{"compound": "Be₃ZnSTeSe₂(0 1 0) surface", "space_group": "Cm", "system": "11.4 Å thin film", "method": "HSE06@PBE", "calculated band-gap energy [eV]": 2.49}
{"compound": "trigonal Te", "space_group": "P3221", "system": "(0001) surface, 7.9 Å film", "method": "DFT-r2SCAN", "remark": "doubtful: it includes the strain energy of another functional's geometry", "surface energy per unit area [J m-2]": 0.68}
{"compound": "ZrTe2", "space_group": "P-3m1", "system": "sheet, 2 layers", "method": "PBE+D3(BJ)", "cleavage energy E_cl [J m-2]": 0.59}
{"compound": "Ga2Al2AsP3", "space_group": "Pm", "method": "DFT-PBEsol", "mean atomic volume [Å³/atom]": 20.9}
{"compound": "RuIrO₄", "space_group": "P-42₁m", "system": "neutral antisite Ru on the Ir sublattice (Ru(Ir)), 24-atom simulation cell", "method": "SCAN", "D(E) averaged from about 0.4 eV below to about 0.4 eV above E_F [states/eV per atom]": 0.465}
{"compound": "AgCuIn₄(1 0 0) surface", "space_group": "I422", "system": "6.8 Å thin film", "method": "DFT-PBEsol", "E_vac − E_F [eV]": 4.20}
{"compound": "PdNi", "space_group": "R-3m", "system": "(10-10) surface, 3.8 Å film", "method": "DFT-PBEsol", "net spin moment [μ_B/atom]": 0.57}
{"compound": "Ag₂HgSiTe₄", "space_group": "I-42m", "method": "DFT (LDA)", "remark": "doubtful", "Voigt–Reuss–Hill shear modulus [GPa]": 15.28, "Hill-averaged Young's modulus [GPa]": 41.91, "C11 [GPa]": 66.48, "C12 [GPa]": 47.96, "C13 [GPa]": 48.38, "C33 [GPa]": 65.40}
{"compound": "InGa₄YN₆", "space_group": "P3m1", "system": "O replacing N (O(N)) (site 3 of 6), site fraction 1/18", "method": "DFT-PBE", "remark": "doubtful: it includes the strain energy of another functional's geometry", "substitutional energy [eV]": -1.72}
{"compound": "LaNiBN(0 0 1) surface", "space_group": "P4/nmm", "system": "22.4 Å thin film", "method": "DFT-PBE", "E_vac − E_F [eV]": 2.18}
{"compound": "TiGaCl₆", "space_group": "R3", "system": "freestanding sheet, number of layers: 2", "method": "DFT-HSE06", "VBM depth below vacuum [eV]": 7.00}
{"compound": "BiSbSTe₂(0 1 0) surface", "space_group": "Pm", "system": "10.5 Å thin film", "method": "PET-OMat-S (machine-learned potential)", "surface energy per unit area [J m-2]": 0.32}
{"compound": "rutile GeO₂", "system": "N replacing O (N(O)), site fraction 1/16", "method": "DFT-PBE", "remark": "doubtful", "calculated largest gap near E_F [eV]": 0.850, "calculated energy gap between occupied and unoccupied states [eV]": 0.850, "experiment": "undoped GeO2 (rutile, P42/mnm): band gap 4.6 eV"}
{"compound": "In₂Al₃Sb₅", "space_group": "Cm", "system": "Pb replacing Al (Pb(Al)) (site 1 of 3), site fraction 1/9", "method": "PET-OMat-S+D3(BJ) (machine-learned potential)", "substitutional energy [eV]": 0.82}
{"compound": "Ge(0 0 1) surface", "system": "H-capped slab of thickness 5.8 Å", "method": "HSEsol", "calculated band-gap energy [eV]": 2.52}
{"compound": "ScGe₂SbTe₅", "space_group": "P3m1", "system": "neutral antisite Ge on the Te sublattice (Ge(Te)) (next to 6 Ge), 36-atom simulation cell", "method": "DFT (LDA)", "calculated largest gap near E_F [eV]": 0.352, "calculated energy gap between occupied and unoccupied states [eV]": 0.000}
{"compound": "In₂O₃", "space_group": "R3m", "system": "Ce replacing In (Ce(In)) (5-fold site), site fraction 1/14", "method": "DFT-r2SCAN", "calculated largest gap near E_F [eV]": 1.327, "calculated energy gap between occupied and unoccupied states [eV]": 0.000, "experiment": "undoped In2O3 (bixbyite, Ia-3): band gap 2.9 eV (direct)"}
{"compound": "Na4SSe", "space_group": "P4/mmm", "system": "(101) surface, 3.8 Å film", "method": "DFT-r2SCAN", "conduction band minimum below the vacuum level [eV]": 1.37}
{"compound": "Fe₃Al", "system": "(110) slab, roughly 8 angstroms thick", "method": "DFT-r2SCAN", "E_vac − E_F [eV]": 4.73}
{"compound": "vacancy-ordered double perovskite Cs₂TeCl₆(1 1 1) surface", "system": "12.1 Å thin film", "method": "PBEsol+D3", "VBM depth below vacuum [eV]": 6.24}
{"compound": "CaBe₂As₂", "space_group": "P-3m1", "method": "DFT (LDA)", "cell parameter a [Å]": 3.815, "c-axis lattice parameter [Å]": 6.659, "ρ_calc [g/cm^3]": 4.115, "mean nearest-neighbour distance [Å]": 2.410, "minimum interatomic distance [Å]": 2.293, "experiment": "a = 3.876 Å (Guinier powder X-ray diffraction)"}
{"compound": "GaSnTe₂", "space_group": "P4/mmm", "system": "neutral Ga vacancy (V(Ga)), 32-atom supercell, elemental reference states", "method": "DFT-PBEsol", "remark": "doubtful", "formation energy [eV]": 0.39}
{"compound": "Mg₃F₂Br₄(1 0 0) surface", "space_group": "I4/mmm", "system": "3.9 Å thin film", "method": "WC", "remark": "doubtful: it includes the strain energy of another functional's geometry", "surface energy per unit area [J m-2]": 0.30}
{"compound": "RhWO₂S₂(0 1 0) surface", "space_group": "Cmmm", "system": "12.0 Å thin film", "method": "DFT-PBEsol", "D(E) averaged from about 0.2 eV below to about 0.2 eV above E_F [states/eV per atom]": 0.655}